Computed values

PBE0 predicts that ceria (CeO2) (Fm-3m) has a modulus of elasticity in shear (isotropic) of 82.8 GPa, a Young's modulus of a randomly oriented polycrystal of 219 GPa, a polycrystalline Poisson's ratio ν of 0.325, a second-order elastic constant C11 of 403 GPa, a second-order elastic constant C12 of 112 GPa and a second-order elastic constant C13 of 112 GPa. Experiment gives it a shear modulus of 82.7 GPa (cubic fluorite, ceramic, ultrasonic shear sound speed and XRD density), a Young's modulus of 249 GPa (fluorite, polycrystal, 298 K), a Poisson's ratio of 0.311 (cubic), a C11 of 403 GPa (fluorite, single crystal, 298 K) and a C12 of 105 GPa (Brillouin scattering).
DFT-r2SCAN predicts that alpha-Sn (Fd-3m) has a modulus of elasticity in shear (isotropic) of 25.5 GPa, a Young's modulus of a randomly oriented polycrystal of 63.7 GPa, a polycrystalline Poisson's ratio ν of 0.251, a second-order elastic constant C11 of 66.2 GPa, a second-order elastic constant C12 of 30.8 GPa and a second-order elastic constant C13 of 30.8 GPa. As measured, Sn (Fd-3m) has a C11 of 69 GPa (gray tin, 300 K) and a C12 of 29 GPa (diamond). As measured, Sn (I41/amd) has a Young's modulus of 50 GPa. As measured, Sn (beta (white tin), I41/amd) has a Poisson's ratio of 0.33. As measured, Sn (body-centred tetragonal, I41/amd) has a shear modulus of 19 GPa.